With r2SCAN+U, we obtain for LiCr$_{2}$Re$_{2}$F$_{15}$ (space group P6$_{3}$22, No. 182) a largest local moment of 2.38 μB, a saturation magnetisation μ_0M_s of 0.00 T and a FM stabilisation energy against the most favourable competing order of -8 meV per magnetic atom. With r2SCAN, we obtain for Fe6Ir7Ga (space group R-3) a G of 99 GPa and an elastic modulus (E) of 263 GPa. Calculations on the (100) surface of Ba8Mn8O21 (space group C2) with r2SCAN (remark: may be polar) yield a surface energy of 0.98 J m⁻². Calculations on CoGaSe$_{3}$ (space group P1, No. 1) with r2SCAN+rVV10 yield a ρ of 5.52 g/cm3, an energy relative to competing phases of 42 meV per atom, a cohesive energy of 3.71 eV/atom and a DOS at the Fermi level of 0.08 per eV per atom. With r2SCAN+rVV10, we obtain for NiGaSbS$_{4}$ (space group Pm, No. 6) a largest local moment of 1.41 μB, a saturation magnetisation μ_0M_s of 0.00 T and a FM stabilisation energy against the most favourable competing order of -22 meV per magnetic atom. Calculations on TiTaO$_{3}$ (space group P2$_{1}$/m, No. 11) with the learned potential PET-MAD, at its own relaxed structure and not DFT's yield a MLIP-relaxed volume of 11.37 Å³ per atom, an E$_{f}$ (MLIP energies, MLIP-relaxed geometries) of -2.860 eV/atom and a formation energy with respect to competing phases, with relaxations and energies from the same ML interatomic potential of 59 meV per atom. With r2SCAN+rVV10, we obtain for Mn$_{5}$S$_{8}$ (space group C2/m, No. 12) a mean atomic volume of 17.8 Å³ per atom. With r2SCAN, we obtain for Sc$_{2}$TiAl (space group Fm$\bar{3}$m, No. 225) a ρ of 3.33 g/cm3, an energy relative to competing phases of 70 meV per atom, a cohesive energy of 4.31 eV/atom and a DOS at the Fermi level of 0.58 per eV per atom. With HSE06, we obtain for Li2BeF4 (space group Pnma) a calculated bandgap of 11.05 eV. With r2SCAN+rVV10, we obtain for IrO(NO$_{3}$)$_{2}$ (space group P4$_{1}$, No. 76) a largest local moment of 0.25 μB, a saturation magnetisation μ_0M_s of 0.00 T and a FM stabilisation energy against the most favourable competing order of -22 meV per magnetic atom. Calculations on Co$_{3}$Ni$_{2}$Cu$_{8}$ (space group R$\bar{3}$m, No. 166) with r2SCAN yield a ρ of 9.21 g/cm3, an energy relative to competing phases of 43 meV per atom, a cohesive energy of 4.17 eV/atom and a DOS at the Fermi level of 0.66 per eV per atom. In experiments on LaMn2Ni3 (alloy, P6/mmm), the ordered moment is 2.45 μB (for Mn, 30 K, neutron powder diffraction). With r2SCAN, we obtain for LaMn$_{2}$Ni$_{3}$ (space group Cmmm, No. 65) a largest local moment of 3.70 μB, a saturation magnetisation μ_0M_s of 0.00 T, a magnitude of the spin polarisation of the Fermi-level density of states of 0.00 % and a FM stabilisation energy against the most favourable competing order of -22 meV per magnetic atom. With r2SCAN, we obtain for In6Mo7N14 (space group P63/m) a ρ of 8.27 g/cm3, a cohesive energy of 4.64 eV/atom and a DOS at the Fermi level of 0.226 per eV per atom. When SbAs (R-3m) is measured, the volume is 25.35 Å³/atom (diffraction). Calculations on antimony arsenide (SbAs) (space group Pnma, No. 62) with r2SCAN+rVV10 yield a mean atomic volume of 27.3 Å³ per atom. Calculations on TaC$_{2}$O$_{6}$ (space group P$\bar{3}$, No. 147) with r2SCAN+rVV10 yield a ρ of 3.15 g/cm3, an energy relative to competing phases of 81 meV per atom and a cohesive energy of 6.48 eV/atom. With r2SCAN+rVV10, we obtain for Sn$_{2}$SiTe$_{6}$ (space group Cm, No. 8) a ρ of 5.50 g/cm3, an energy relative to competing phases of 131 meV per atom, a cohesive energy of 3.02 eV/atom and a DOS at the Fermi level of 0.09 per eV per atom. With r2SCAN, we obtain for a (010)-oriented surface of Co$_{2}$MnSi (space group Imm2, No. 44) a work function φ of 4.53 eV. Calculations on a (001)-oriented surface of α-sodium tetrathioantimonate with r2SCAN yield a surface energy of 0.28 J m⁻². With r2SCAN+rVV10, we obtain for FeHfZrS$_{5}$ (space group C2/m, No. 12) a formation energy from the elements of -1.42 eV/atom. Calculations on Ta$_{2}$WO$_{7}$ (space group P2/c, No. 13) with r2SCAN+rVV10 yield a ρ of 9.50 g/cm3, an energy relative to competing phases of 49 meV per atom and a cohesive energy of 7.29 eV/atom. With r2SCAN+rVV10, we obtain for Cr$_{2}$SnBi$_{4}$ (space group P4/mmm, No. 123) a largest local moment of 3.82 μB, a saturation magnetisation μ_0M_s of 0.00 T, a magnitude of the spin polarisation of the Fermi-level density of states of 0.00 % and a FM stabilisation energy against the most favourable competing order of -75 meV per magnetic atom. With TASK, we obtain for AgSc(TeO$_{3}$)$_{2}$ (space group P$\bar{3}$m1, No. 164) a calculated E$_{g}$,dir^TASK − E$_{g}$,fund^TASK of 0.08 eV. Calculations on MgFe$_{4}$O$_{5}$ (space group P$\bar{1}$, No. 2) with r2SCAN+U yield a largest local moment of 3.40 μB, a saturation magnetisation μ_0M_s of 0.00 T and a FM stabilisation energy against the most favourable competing order of -38 meV per magnetic atom. Calculations on Zr$_{2}$AlSb$_{2}$ (space group Immm, No. 71) with r2SCAN+rVV10 yield a mean atomic volume of 22.2 Å³ per atom.